First-principles data

compound & symmetry & system & theory & remark & result & experiment \\
\hline
magnetite (Fe3O4) & Fd-3m & at 2 GPa & DFT (PBEsol) & - & density of states within about 0.4 eV of the Fermi level 0.498 states/eV per atom; spin polarisation near the Fermi level -63.25 %; largest spin moment on one atom 3.464 μB & Fe3O4 (Fd-3m) at ambient pressure: ordered moment 4 μB (powder, for Fe, 298 K, A (tetrahedral) site, room temperature uncertain) \\
Ga4Cr & Im-3m & - & DFT (PBE) & - & density of states within about 0.4 eV of the Fermi level 0.145 states/eV per atom & - \\
W3NbS8 & Pmm2 & under biaxial strain of +3.6% in the (010) plane, other dimensions fixed & r2SCAN+D3(BJ) & - & density of states within about 0.4 eV of the Fermi level 0.201 states/eV per atom; energy relative to the unstrained cell 40.72 meV/atom; mean in-plane stress, positive in tension 9.344 GPa & - \\
Fe2AsSb & Amm2 & (001) biaxial strain, ε = +1% & DFT (PBEsol) & - & density of states within about 0.4 eV of the Fermi level 0.984 states/eV per atom; spin polarisation near the Fermi level -39.34 %; largest spin moment on one atom 1.250 μB; energy relative to the unstrained cell 2.226 meV/atom; mean in-plane stress, positive in tension 2.162 GPa & - \\
Cr3CN2 & P-3m1 & - & DFT (PBEsol) & - & density of states within about 0.4 eV of the Fermi level 0.898 states/eV per atom; spin polarisation near the Fermi level 43.38 %; largest spin moment on one atom 1.894 μB & - \\
Ti3WSe5Te3 & P3m1 & - & rVV10 & - & density of states within about 0.4 eV of the Fermi level 0.564 states/eV per atom & - \\
Ta2Sc3N3O4 & I-4m2 & - & DFT (PBEsol) & - & density of states within about 0.4 eV of the Fermi level 0.410 states/eV per atom & - \\
Nb5TaN6 & P-62m & (0001) biaxial strain, ε = -1.6% & r2SCAN meta-GGA & - & density of states within about 0.4 eV of the Fermi level 0.163 states/eV per atom & - \\
CsCl-type ZnMn & - & (001) biaxial strain, ε = -1.2% & DFT (PBE) & - & density of states within about 0.4 eV of the Fermi level 0.612 states/eV per atom; largest spin moment on one atom 3.368 μB; energy relative to the unstrained cell 0.063 meV/atom; mean in-plane stress, positive in tension -0.002 GPa & unstrained Mn0.50Zn0.50 (alloy, β1, CsCl type, Pm-3m): ordered moment 3.4 μB (for Mn, canted, total Mn moment, neutron diffraction) \\
Ni3RuSi8 & P4/mmm & - & DFT (PBE) & - & density of states within about 0.4 eV of the Fermi level 0.252 states/eV per atom & - \\
Ni2Co2Si7Ge & Fmm2 & - & r2SCAN meta-GGA & - & density of states within about 0.4 eV of the Fermi level 0.184 states/eV per atom & - \\
SnMn3N & P-4m2 & - & DFT (PBE) & - & density of states within about 0.4 eV of the Fermi level 0.896 states/eV per atom; largest spin moment on one atom 2.293 μB & SnMn3N (Pm-3m): ordered moment 2.5 μB (powder, for Mn, 250 K, neutron diffraction) \\
ZnMn4O8 & C2/m & - & DFT (PBE) & doubtful & density of states within about 0.4 eV of the Fermi level 0.352 states/eV per atom; spin polarisation near the Fermi level 47.92 % & - \\
Ti8Si5Ge3 & C2/m & (100) biaxial strain, ε = -2% & RPBE & doubtful: the average over energy may be far from the value at the Fermi level itself, and can even change the other way & density of states within about 0.4 eV of the Fermi level 0.562 states/eV per atom & - \\
ReMo2ZrS8 & P3m1 & (0001) biaxial strain, ε = -1.2% & optB88-vdW & doubtful & density of states within about 0.4 eV of the Fermi level 0.300 states/eV per atom & - \\
MoTi2Hf3N6 & Pm & (010) biaxial strain, ε = -0.8% & r2SCAN meta-GGA & - & density of states within about 0.4 eV of the Fermi level 0.365 states/eV per atom; energy relative to the unstrained cell 2.457 meV/atom; mean in-plane stress, positive in tension -4.410 GPa & - \\